Simulation summary

DFT (LDA) predicts that cubic AlN (F-43m, No. 216) (-0.5% [111] uniaxial strain) has a volume of 10.2 Å³ per atom. Measurements on unstrained AlN (P63mc) find a volume of 10.43 Å³/atom (diffraction). BLYP predicts that monoclinic Ba2HfZrP4 (barium hafnium zirconium phosphide) (P2/m, No. 10) has a volume of 26.3 Å³ per atom. PET-MAD-S 1.6 (machine-learned potential) predicts that monoclinic Ac2NTeI (C2/m, No. 12) has a volume of 34.4 Å³ per atom. hybrid DFT (HSE06) gives cubic Mn-Co-In compound Mn2CoIn (F-43m, No. 216) (under biaxial strain of -1.5% in the (111) plane) (remark: not the ground state; doubtful) a volume of 16.6 Å³ per atom. MACE-MPA-0+D3(BJ) (machine-learned potential) predicts that rhombohedral KAlSbH (R3m, No. 160) has a volume of 25.1 Å³ per atom. DFT-PBEsol gives tetragonal ordered Mg0.5Zn0.5O (I41/amd, No. 141) (under biaxial strain of -1.5% in the (001) plane) a volume of 9.4 Å³ per atom. TM gives orthorhombic TiPdSi (titanium palladium silicide) (Pnma, No. 62) a volume of 14.5 Å³ per atom. DFT-PBEsol gives tetragonal YLuNi2Sb2 (yttrium lutetium nickel antimonide) (P-4m2, No. 115) a volume of 20.1 Å³ per atom. DFT (LDA) predicts that Mg5TiAl2 (C222) has a volume of 18.9 Å³ per atom. MS2 gives trigonal CsScGeBr6 (P312, No. 149) (pressure: 1 GPa) a volume of 36.8 Å³ per atom. DFT (r2SCAN) gives 1T-PdSe2 (P-3m1) a volume of 20.5 Å³ per atom. Experimentally, PdSe2 (Pbca) has a volume of 21.20 Å³/atom (diffraction). DFT (r2SCAN) gives orthorhombic YBiOS2 (Ima2, No. 46) a volume of 20.7 Å³ per atom. DFT (r2SCAN) predicts that monoclinic Al2S3 (aluminum sulfide) (Cc, No. 9) has a volume of 21.9 Å³ per atom. BEEF-vdW gives Ta2Rh2In (I4/mmm) a volume of 17.4 Å³ per atom. HISS predicts that RuSn2 (I4/mcm) (-2% biaxial strain in the (110) plane) has a volume of 18.5 Å³ per atom. In the lab, unstrained RuSn2 (I4/mcm) shows a volume of 19.37 Å³/atom (diffraction). DFT (r2SCAN) predicts that hexagonal Nb4SnC2P (P-6m2, No. 187) has a volume of 14.8 Å³ per atom. hybrid DFT (HSE06) predicts that monoclinic Ta-Nb-V compound TaNb2V2 (Cm, No. 8) has a volume of 16.1 Å³ per atom. DFT (LDA) predicts that ScRhPt2 (P4/mmm) has a volume of 14.8 Å³ per atom. DFT (r2SCAN) gives MgZnCd2Te4 (Cm) (+3% biaxial strain in the (010) plane) a volume of 34.3 Å³ per atom. DFT (LDA) predicts that triclinic Na2InSbIBr5 (P1, No. 1) has a volume of 30.4 Å³ per atom. DFT-PBEsol gives monoclinic KSeBiS (Cm, No. 8) a volume of 30.7 Å³ per atom. GFN1-xTB (tight binding) predicts that AlAs (P42/mnm) has a volume of 22.9 Å³ per atom. As measured, AlAs (F-43m) has a volume of 22.67 Å³/atom (diffraction). DFT (r2SCAN) gives rhombohedral La-Pt-Zn compound LaPtZn2 (R3m, No. 160) a volume of 21.2 Å³ per atom. hybrid DFT (HSE06) predicts that orthorhombic Ir-Rh compound Ir2Rh (Immm, No. 71) has a volume of 13.8 Å³ per atom. SevenNet-0 (machine-learned potential) gives SrCu2SiS4 (I-42m) a volume of 19.9 Å³ per atom. r²SCAN+D3(BJ) gives rhombohedral CaAgSeBr (R-3m, No. 166) a volume of 26.3 Å³ per atom. MACE-MPA-0+D3(BJ) (machine-learned potential) predicts that alpha-BaZrP2O8 has a volume of 15.3 Å³ per atom. hybrid DFT (HSE06) predicts that nitratine (NaNO3) (R-3c, No. 167) has a volume of 12.7 Å³ per atom. Measurements on it find a volume of 12.50 Å³/atom (diffraction). DFT-PBEsol gives orthorhombic MgCd3Se2S2 (Cmm2, No. 35) a volume of 25.9 Å³ per atom. DFT (LDA) predicts that MgHg3O4 (Cmmm) has a volume of 12.6 Å³ per atom. PET-MAD-S 1.6 (machine-learned potential) gives NbTiSi (I4/mmm) a volume of 15.7 Å³ per atom. optB88-vdW gives cubic Zr-Fe compound ZrFe5 (F-43m, No. 216) (pressure: 5 GPa) a volume of 12.7 Å³ per atom.